Calculated properties

- SnGeSi2O8 (Immm), shear strain of +3% between the [001] and [100] directions: MACE-MPA-0 (machine-learned potential) energy relative to the unstrained cell 2.822 meV/atom, shear stress 3.148 GPa
- GeS2 (I-42d), +2% uniaxial strain along [110]: HSE06@PBE calculated band gap 3.6 eV [experiment: unstrained GeS2 (amorphous): optical gap 3.2 eV (298 K, approximate)]
- LuNi5 (P6/mmm), -1% uniaxial strain along [1-100]: PBEsol net magnetic moment 0.3 μB per atom
- rock salt terbium monoarsenide, (001)-plane biaxial strain: -0.75%: SCAN (remark: doubtful: it includes the strain energy of another functional's geometry) energy relative to the unstrained cell 6.144 meV/atom
- Al2RhLi (Fm-3m): revPBE calculated band gap 0.0 eV
- Al2GaInSe6 (Cm): MACE-MPA-0 (machine-learned potential) bulk modulus 23 GPa
- SnBaO2 (P4/nmm): GW (G0W0 from PBE) calculated smallest direct gap 3.010 eV
- molybdenum sulfoselenide (P-3m1), (0001)-plane biaxial strain: +0.8%: LDA mean electron effective mass 0.58 electron masses
- Hf5C3Ta2 (C2/m), under 3 GPa: r²SCAN density of states within about 0.2 eV of the Fermi level 0.608 states/eV per atom
- Pt3GeSi (Cmcm), (001)-plane biaxial strain: -1%: MACE-MPA-0 (machine-learned potential) energy relative to the unstrained cell 2.138 meV/atom, mean in-plane stress, positive in tension -2.171 GPa
- PdMo3 (Pm-3m): PBEsol (remark: doubtful) mean Fermi velocity 5.658 10⁵ m/s
- CaHF (F-43m): PBEsol (remark: doubtful) mean electron effective mass 2.00 electron masses
- TiZrSi4 (F222), uniaxial [001] strain of +1%: PBEsol volume 15 Å³ per atom
- NiPdSi2 (P21), uniaxial [001] strain of -1.5%: PBEsol lattice constant a 4.513 Å, lattice constant b 4.865 Å, lattice constant c 4.595 Å, density 7.289 g/cm³, mean distance to the nearest neighbour 2.407 Å, shortest distance from Si to its first shell of neighbours 2.400 Å
- sodium tetrathioarsenate (I-43m), lattice fixed to that of Na3PS4: PBEsol (remark: without LO-TO splitting) highest zone-center phonon frequency 395 cm⁻¹
- NiPdRhFe (Pmmm): PBEsol density of states within about 0.2 eV of the Fermi level 0.809 states/eV per atom, mean Fermi velocity 3.355 10⁵ m/s, spin polarisation near the Fermi level -9.37 %, largest spin moment on one atom 3.026 μB
- Sn3Ag12Sb (Pmm2): r²SCAN volume 19 Å³ per atom
- W7Mo (P-4m2), +3% uniaxial strain along [110]: PBEsol density of states within about 0.2 eV of the Fermi level 0.352 states/eV per atom, energy relative to the unstrained cell 12.67 meV/atom, uniaxial stress, positive in tension 8.532 GPa
- cadmium monosulfide (P3m1), (0001)-plane biaxial strain: +3%: PBEsol volume 26 Å³ per atom [experiment: unstrained CdS (F-43m): volume 24.81 Å³/atom (diffraction)]
- ScGe2SbTe5 (P3m1), (0001)-plane biaxial strain: +3%: LDA (remark: doubtful: the gap is so narrow that the bands may be inverted) hole mass (harmonic mean over directions) 0.101 m_e
- ScTi2V (Pmm2): PBE formation energy 0.2 eV per atom
- NbRuO4 (Cmmm), lattice fixed to that of VNbO4: PBE net magnetic moment 0.2 μB per atom
- Al4P3As (Amm2), uniaxial [010] strain of +1.2%: r²SCAN (remark: without LO-TO splitting) highest zone-center phonon frequency 428 cm⁻¹
- AlInPAs (Pmm2), (001)-plane biaxial strain: -1.5%: PBEsol calculated band gap 1.0 eV
- sodium metaniobate (R3m): PBEsol volume 12 Å³ per atom [experiment: NaNbO3 (Pbcm): volume 11.92 Å³/atom (diffraction)]
- cadmium metastannate (R32): HSE06@PBE calculated band gap 1.8 eV [experiment: CdSnO3 (perovskite): band gap 3.0 eV]
- cubic perovskite barium zirconium oxide, (110)-plane biaxial strain: -1.2%: rigid-ion Morse (force field) volume 15 Å³ per atom [experiment: unstrained BaZrO3 (Pm-3m): volume 14.73 Å³/atom (diffraction)]
- LaH2F (P6/mmm), -0.8% uniaxial strain along [11-20]: SevenNet-0 (machine-learned potential) lowest optical phonon at the zone centre (negative if imaginary) 41.23 cm⁻¹
- MoTe4Br (P-1), under 1 GPa: r2SCAN+D3(BJ) (remark: doubtful) hole mass (harmonic mean over directions) 0.848 m_e
- GaIn3SbAs3 (Pm), (001)-plane biaxial strain: -1.5%: WC energy relative to the unstrained cell 4.590 meV/atom, mean in-plane stress, positive in tension -1.591 GPa
- RuO4 (C2/c), -1.5% biaxial strain in the (100) plane: rev-vdW-DF2 calculated band gap 2.3 eV
- Sn2GeSiO8 (Pm): HSE06@PBE calculated band gap 2.9 eV